Computed values

compound	symmetry	system	functional	remark	result	experiment
Ta₅Fe	P4/mmm	-	DFT (PBEsol)	-	magnetization M 0.1 μB/atom	-
paramelaconite (Cu₄O₃)	-	-1.5% uniaxial strain along [100]	PBEsol+DMFT	-	computed bandgap 1.9 eV	Cu4O3 (I41/amd): optical gap 1.37 eV (the onset of strong absorption, above a weaker tail, at room temperature, by optical absorption, on a film)
SnB₂O₃F₂	P31m	-	SevenNet-0 (machine-learned potential)	-	volume 11 Å³ per atom	-
Mo3Mn2	P4/mmm	-	DFT (PBEsol)	-	volume 13 Å³ per atom	-
Cs3Tl2GaO6	C2/m	+0.75% biaxial strain in the (010) plane	r2SCAN meta-GGA	-	computed bandgap 1.5 eV	-
ZrSi₃CGe₃	P3m1	-	GFN1-xTB (tight binding)	-	volume 21 Å³ per atom	-
ScIr₂Cd	Fm3̄m	-	PET-OMat-S (machine-learned potential)	-	volume 17 Å³ per atom	-
TiSe	P63/mmc	-	HSE06 hybrid DFT	doubtful	average band velocity magnitude at E_F 3.667 10⁵ m/s	-
Mn₄N (tetramanganese nitride)	Pm3̄m	+0.8% uniaxial strain along [111]	r2SCAN meta-GGA	-	density of states within about 0.2 eV of the Fermi energy 0.847 states/eV per atom; spin polarization near the Fermi level -64.96 %; maximum spin magnetic moment on a single atom 3.972 Bohr magnetons	unstrained Mn4N (Pm-3m): ordered moment 3.8 μB (for Mn, 1a site)
FeAg₃	Pm3̄m	-	r2SCAN+SOC	not the ground state; doubtful: the run may have ended in a false, metastable or unconverged electronic or spin state	magnetization M 0.8 μB/atom	-
BaCu2Si	Pmmn	-	TM	doubtful: it includes the strain energy of another functional's geometry	ΔE_f -0.2 eV per atom	-
PrNiSi	I41md	-	HSE06 hybrid DFT	-	density of states within about 0.2 eV of the Fermi energy 0.505 states/eV per atom; spin polarization near the Fermi level -0.21 %; maximum spin magnetic moment on a single atom 2.009 Bohr magnetons	-
Ta₄Pt₃	P6/mmm	-	MACE-MPA-0 (machine-learned potential)	-	volume 17 Å³ per atom	-
Hg₂Al₃GaTe₈	C2	-	DFT (PBEsol)	-	harmonic average of the effective mass of holes over crystal directions 0.225 m₀	-
ReMo₃SSe₇	Pm	-	r2SCAN+D3(BJ)	-	mean distance between the rhenium site and the 6 closest atoms 2.511 Å	-
Li₃Bi (lithium bismuthide)	P6₃/mmc	-	mBEEF	doubtful: it includes the strain energy of another functional's geometry	ΔE_f -0.6 eV per atom	Li3Bi (Fm-3m): formation enthalpy -230 kJ/mol (298 K, thermochemical tables)
Mo₂Ir₃Co₃	Pm	+0.5% uniaxial strain along [100]	r2SCAN meta-GGA	-	magnetization M 0.4 μB/atom	-
TiCr₄Mo₂	R3̄m	-	MACE-MPA-0 (machine-learned potential)	-	bulk elastic modulus 234 GPa	-
AgAlS2	Pna21	-	PET-OMAD-S+D3(BJ) (machine-learned potential)	-	volume 20 Å³ per atom	AgAlS2 (P3m1): volume 18.14 Å³/atom (diffraction)
BaPbTa₂O₆	P4/mmm	+1% biaxial strain in the (001) plane	DFT (PBEsol)	-	density of states within about 0.2 eV of the Fermi energy 0.343 states/eV per atom; energy relative to the unstrained structure 3.337 meV/atom; average in-plane stress (tensile positive) 4.104 GPa	-
Sc2PdCu	P4/mmm	-	RPA@r2SCAN	-	ΔE_f -0.6 eV per atom	-
BaZn₂Si₂O₇	Cmcm	+1.5% shear strain between [100] and [001]	r2SCAN meta-GGA	-	computed bandgap 4.0 eV	-
S (sulfur)	P3₂21	at 1.5 GPa	G0W0+BSE	-	lowest direct exciton binding energy 0.433 eV; refractive index n at 589 nm with electron-hole interaction 2.751	S (α, orthorhombic, Fddd) at ambient pressure: refractive index 2.0377 (at 589 nm, orthorhombic)
ScGe3O6H3	R3m	at 1.5 GPa	PBE0	-	computed bandgap 3.6 eV	-
TiCo₇	P6̄m2	-	r2SCAN+rVV10	doubtful: it includes the strain energy of another functional's geometry	ΔE_f 0.0 eV per atom	-
P₂O₂Se	I4/mmm	-	r2SCAN meta-GGA	-	density of states within about 0.2 eV of the Fermi energy 0.115 states/eV per atom	-
Ca₈Co	Fm3̄m	+1.5% uniaxial strain along [110]	DFT (PBEsol)	-	volume 37 Å³ per atom	-
CoPd3	R-3m	at 5 GPa	r2SCAN meta-GGA	-	volume 14 Å³ per atom	-
wolframite-type gallium tantalate	P2/c	+2% biaxial strain in the (010) plane	HSE06 hybrid DFT	-	longest center-to-vertex distance in the O coordination polyhedron 2.115 Å; ε_⊥ (normal to the (010) plane) -1.738 %	-
LiLa₂AuO₂Te₂	P4̄m2	-	r2SCAN meta-GGA	-	computed lowest direct bandgap 1.694 eV	-
Ba2Y2O5	P21/c	-	HSE06 hybrid DFT	-	extinction coefficient κ (λ = 589 nm) 0.000	-
Sb₄Te₃	R3̄m	+2.4% uniaxial strain along [0001]	SCAN+rVV10	-	energy relative to the unstrained structure 1.579 meV/atom; uniaxial tensile stress (negative in compression) 0.615 GPa	-